Computed values

We ran HSE06@PBE on a 2D sheet of 2H-molybdenum ditelluride (1-layer) and found that its electron affinity is 3.43 eV. Measurements on MoTe2 (P63/mmc) find an electron affinity of 4.14 eV (film, 5.6 nm, UPS valence edge combined with the Tauc gap).
When the neutral point defect Vac_Se (6-fold site) in a sheet of Sb2Se2Te (with -1.5% equibiaxial in-plane strain applied to a 35-atom cell) is calculated with HSE06@PBE (remark: doubtful), the electron affinity is 4.54 eV.
We ran PBEsol on the (010) surface of lutetium(III) selenide [Immm] (11.0-Å-thick slab) and found that its electron affinity is 4.21 eV.
We ran SCAN on the (110) surface of chalcopyrite silver aluminium telluride (13.2-Å-thick slab) and found that its electron affinity is 3.90 eV.
We ran PBEsol on the neutral point defect Te_S in a sheet of Ga6Te3SeS2 (calculated in a cell of 36 atoms) (remark: doubtful) and found that its electron affinity is 4.18 eV.
We ran revPBE on the (100) surface of Cd5Se4Te [I-4m2] (8.9-Å-thick slab) and found that its electron affinity is 4.07 eV.
We ran r2SCAN on a 2D sheet of Hf2Zr2Se4Te3S and found that its electron affinity is 4.98 eV.
We ran PBE on the (11-20) surface of BaSrO2 [R-3m] (9.6 Å film) and found that its electron affinity is 1.35 eV.
When the (100) surface of zirconium germanate [I-4m2] (5.8-Å-thick slab) is calculated with HSEsol, the electron affinity is 3.52 eV.
When the (110) surface of RhTaO4 [I41md] (7.1 Å film) is calculated with r2SCAN, the electron affinity is 6.11 eV.
When the (110) surface of indium(III) antimonide (9.2-Å-thick slab) is calculated with MS2, the electron affinity is 3.86 eV. As measured, it has an electron affinity of 4.59 eV (single crystal, (110) face, photoelectric threshold minus gap).
When the (11-20) surface of Zn3SSe2 [P3m1] (4.0-Å-thick slab) is calculated with PBE, the electron affinity is 3.39 eV.
When the (010) surface of hafnium orthosilicate [Cmmm] (13.0-Å-thick slab) is calculated with PBE, the electron affinity is 5.87 eV.
We ran HSE06@PBE on the (10-10) surface of SiGe [R-3m] (4.6 Å layer with hydrogen surface passivation) and found that its electron affinity is 2.74 eV.
We ran optB88-vdW on the (001) surface of GaNbO4 [C2/m] (18.9 Å film) and found that its electron affinity is 3.94 eV.
We ran PBE on a sheet of MoS2 and found that its electron affinity is 4.17 eV.
When the (100) surface of ScInN2 [C2/m] (6.9-Å-thick slab) is calculated with PBEsol, the electron affinity is 2.80 eV.
When Sb substituting for Pb in a sheet of PbBr2 (25% Sb) is calculated with r2SCAN, the electron affinity is 4.65 eV.
We ran PBEsol on the (010) surface of Cd3S2Se [Imm2] (6.3 Å film) and found that its electron affinity is 4.17 eV.
We ran HSE06 on the (111) surface of silicon (15.7 Å layer with hydrogen surface passivation) and found that its electron affinity is 3.62 eV.
We ran PBEsol on the (0001) surface of beta-Si3N4 [P63/m] (4.4 Å film) and found that its electron affinity is 4.68 eV. In experiments on Si3N4 (amorphous), the electron affinity is 2.1 eV.
When a 2D sheet of 2H-lead diiodide (1-layer) is calculated with r2SCAN+rVV10, the electron affinity is 3.64 eV.
We ran LDA on a sheet of Bi2Sb4Se3Te6 [C2/m] (1 layer) and found that its electron affinity is 4.38 eV.
We ran r2SCAN on a 2D sheet of SnGeHf2O6 (remark: doubtful) and found that its electron affinity is 2.66 eV.
When a 2D sheet of HgSbSe3 is calculated with HSE06@PBE, the electron affinity is 4.76 eV.
When the (11-20) surface of zinc silicon nitride [P3m1] (9.1-Å-thick slab) is calculated with PBE, the electron affinity is 3.99 eV.
When a 2D sheet of Cd2SbPS6 is calculated with PBEsol (remark: doubtful), the electron affinity is 4.67 eV.
We ran PBEsol on the (100) surface of MgZn4SeTe4 [Imm2] (4.4-Å-thick slab) and found that its electron affinity is 3.29 eV.
When the (010) surface of cadmium diphosphide [Pna21] (8.2-Å-thick slab) is calculated with HSE06@PBE, the electron affinity is 3.96 eV.
We ran r2SCAN+rVV10 on a 2D sheet of Bi2OS2 [P4/nmm] (1-layer) and found that its electron affinity is 3.97 eV.
We ran r2SCAN on the (110) surface of CsKS [F-43m] (13.7-Å-thick slab) and found that its electron affinity is 1.13 eV.
When the (0001) surface of β-tin(IV) nitride [P63/m] (8.6-Å-thick slab) is calculated with PBE, the electron affinity is 5.52 eV.